Computed values

Within optB88-vdW, trigonal HfTa5C3Ge3 (No. 156) is found to have a density of states within about 0.4 eV of the Fermi level of 0.575 states/eV per atom.
orthorhombic MgCd2Hg2Te5 (No. 44) was studied in r2SCAN0, where its theoretical smallest direct gap equals 1.805 eV.
zincblende MgSe was studied in PBEsol+D3, where its volume equals 26 Å³/atom.
rhombohedral Sn3ZnSe4 (No. 166) was studied in r2SCAN+SOC, where its theoretical band gap equals 0.0 eV.
Within r2SCAN, PbZn3Se3Te (Imm2) is found to have a mean electron mass of 0.33 m_e.
Ba3Ni (Cmmm) was studied in r2SCAN, where its lattice constant a equals 6.407 Å, its lattice constant b equals 13.87 Å, its lattice constant c equals 4.441 Å, its density equals 3.961 g/cm³ and its mean distance to the nearest neighbour equals 3.071 Å.
skippenite (Bi2Se2Te) (No. 166) (under biaxial strain of +3% in the (11-20) plane) was studied in r2SCAN+D3(BJ), where its volume equals 32 Å³/atom. Experiment gives unstrained Bi2Se2Te (R-3m) a volume of 29.43 Å³/atom (diffraction).
Within HSE06, TmMn2Sn2 (I4/mmm) (on the lattice of TmMn2Ge2) is found to have a theoretical band gap of 0.0 eV.
monoclinic U2CoS5 (No. 15) (+4.5% (001) biaxial strain, out-of-plane dimension fixed) was studied in PBEsol, where its mean distance to the nearest neighbour equals 2.503 Å, its shortest distance from S to its first shell of neighbours equals 2.405 Å and its longest distance from S to its first shell of neighbours equals 2.805 Å.
Heusler FeCo2In (Fm-3m) was studied in SevenNet-0 (machine-learned potential), where its longitudinal speed of sound in a polycrystal equals 5.314 km/s, its transverse speed of sound in a polycrystal equals 2.187 km/s and its elastic Debye temperature equals 311.2 K.
Within r2SCAN, orthorhombic NiFe3O6 (No. 65) (remark: not the ground state) is found to have an energy of formation of -1.3 eV/atom.
orthorhombic Cr3Fe5 (No. 65) (under biaxial strain of -1% in the (001) plane) was studied in PBEsol (remark: doubtful), where its density of states within about 0.2 eV of the Fermi level equals 1.093 states/eV per atom, its spin polarisation near the Fermi level equals -19.80 %, its largest spin moment on one atom equals 0.881 μB, its energy relative to the unstrained cell equals 2.208 meV/atom and its mean in-plane stress, positive in tension equals -3.272 GPa.
tetragonal Y2RuPt3Si4 (No. 115) was studied in PBEsol, where its bulk modulus equals 177 GPa.
Within LDA, orthorhombic Cu5Hg (No. 65) is found to have a volume of 12 Å³/atom.
t-HfO2 (uniaxial strain ∥ [110]: -1.6%) was studied in HSE12, where its theoretical band gap equals 6.8 eV. In experiments on unstrained HfO2 (amorphous), the band gap is 5.7 eV (electron energy loss spectroscopy).
tetragonal Cs2MgBr2Cl2 (No. 139) was studied in r2SCAN, where its mean electron mass equals 0.40 m_e.